rhombohedral Ti2CSi (R-3m), (10-10) plane strained biaxially by +1.5% | r²SCAN | volume per atom: 13.3 Å³ per atom
rhombohedral InBP2 (R3m) | LAK | volume per atom: 18.9 Å³ per atom
monoclinic Ni3CoSi4 (Pm), ε_[010] = +1%, uniaxial | CHGNet 0.3.0 (machine-learned potential) (remark: doubtful: it relaxed to a cell whose proportions differ from the given one's by over 8%) | volume per atom: 12.0 Å³ per atom
β-magnesium chloride, (0001) plane strained biaxially by +1.5% | PET-OMat-S+D3(BJ) (machine-learned potential) | volume per atom: 22.4 Å³ per atom [experiment: unstrained MgCl2 (P-3m1): volume = 22.68 Å³/atom (diffraction)]
InGa4P3As2 (R3m) | GGA-PBEsol | volume per atom: 22.1 Å³ per atom
cubic AlNb4Te8 (F-43m), (111) plane strained biaxially by -1.5% | PET-OMAD-S (machine-learned potential) | volume per atom: 25.7 Å³ per atom
tetragonal lead zirconate (I4/mcm) | PET-OMat-S (machine-learned potential) | volume per atom: 14.4 Å³ per atom [experiment: PbZrO3 (Pbam): volume = 14.25 Å³/atom (300 K, diffraction)]
B1 lanthanum arsenide | SevenNet-0 (machine-learned potential) | volume per atom: 29.5 Å³ per atom [experiment: volume = 29.09 Å³/atom (diffraction)]
GeSi2O6 (C222), -1% biaxial strain in the (100) plane | GGA-PBEsol | volume per atom: 14.7 Å³ per atom
fluorite-type CoSi2 (Fm-3m) | LDA | volume per atom: 12.3 Å³ per atom [experiment: volume = 12.87 Å³/atom (diffraction)]
trigonal Ge2Au2Te5 (P3m1) | rVV10 | volume per atom: 27.1 Å³ per atom
cubic zirconium nitride | optB88-vdW | volume per atom: 12.3 Å³ per atom [experiment: volume = 11.99 Å³/atom (diffraction)]
trigonal ordered Ga0.75Al0.25P (P3m1), ε_[0001] = +2%, uniaxial | GFN1-xTB (tight binding) | volume per atom: 22.5 Å³ per atom
tetragonal MnSrSi (P4/nmm) | GGA-PBEsol | volume per atom: 23.2 Å³ per atom
trigonal ZnMnSe2 (P3m1), (11-20) plane strained biaxially by -1.6% | BLYP | volume per atom: 25.7 Å³ per atom
LiPt2Sn (Fm-3m) | optB88-vdW | volume per atom: 16.1 Å³ per atom
tetragonal barium titanate | LDA | volume per atom: 12.3 Å³ per atom [experiment: volume = 12.86 Å³/atom (diffraction)]
monoclinic dicopper tin trisulfide (Cc) | PET-MAD-S 1.6 (machine-learned potential) | volume per atom: 20.0 Å³ per atom [experiment: volume = 20.11 Å³/atom (diffraction)]
monoclinic NbTaSc2O8 (C2) | GGA-PBE | volume per atom: 11.3 Å³ per atom
trigonal AlGa3N3Sb (P3m1), (0001) plane strained biaxially by +2% | rev-vdW-DF2 | volume per atom: 15.7 Å³ per atom
rhombohedral Sc3NO3 (R-3m) | LDA | volume per atom: 12.0 Å³ per atom
tetragonal WTeO6 (P4mm) | PET-OMAD-S (machine-learned potential) | volume per atom: 14.3 Å³ per atom
K2PdC2 (P-3m1), -0.75% biaxial strain in the (10-10) plane | r²SCAN | volume per atom: 23.6 Å³ per atom
perovskite BaZrS3 (Pnma), -3% biaxial strain in the (010) plane | CHGNet 0.3.0+D3(BJ) (machine-learned potential) | volume per atom: 23.9 Å³ per atom